[PBE] HfZrSnSiO8 in Pmm2, 2 + 2 superlattice: volume = 12.3 Å³/atom
[PBEsol] cubic perovskite BaGeO₃: volume = 12.1 Å³/atom
[PBE] paraelectric NbLiO₃: volume = 10.9 Å³/atom [experiment: volume = 10.29 Å³/atom (diffraction)]
[LDA] GaAlPAs in P4̄m2, No. 115, superlattice with a 2 + 2 repeat: volume = 21.2 Å³/atom
[PET-MAD-S 1.6 (machine-learned potential)] In₄AsPSb₂ in P222₁, No. 17, superlattice with a 2 + 2 repeat: volume = 30.8 Å³/atom
[Stillinger-Weber (force field)] CdZn3SeSTe2 in P3m1, 1 + 1 superlattice: volume = 25.9 Å³/atom
[r²SCAN+D3(BJ)] HfSTe in C2/m, No. 12: volume = 27.1 Å³/atom
[SevenNet-0 (machine-learned potential)] Sc2TaNbO8 in Pmma, 2 + 2 superlattice: volume = 12.3 Å³/atom
[PBE] Cd₂EuSb₂ in P3̄m1, No. 164: volume = 30.3 Å³/atom
[r2SCAN] Al3PSb2 in Imm2: volume = 26.2 Å³/atom
[PET-MAD-S 1.6 (machine-learned potential)] alpha-ThSi2-type LaSi2 in I41/amd: volume = 21.5 Å³/atom
[SevenNet-0 (machine-learned potential)] AgLaO₂ in R3̄m, No. 166: volume = 19.8 Å³/atom
[PBEsol] PbSnSi₄Ge₆ in Pmm2, No. 25, superlattice with a 1 + 1 repeat: volume = 23.8 Å³/atom
[PET-OMAD-S (machine-learned potential)] TiAl in P-6m2, 1 + 1 superlattice: volume = 16.0 Å³/atom
[PET-MAD-S 1.6 (machine-learned potential)] Bi₂SnInCu₂Pd₂ in P3m1, No. 156, superlattice with a 1 + 1 repeat: volume = 20.6 Å³/atom
[MACE-MPA-0 (machine-learned potential)] GaSbAl₂N₂As₂ in P3m1, No. 156, superlattice with a 2 + 2 repeat: volume = 18.7 Å³/atom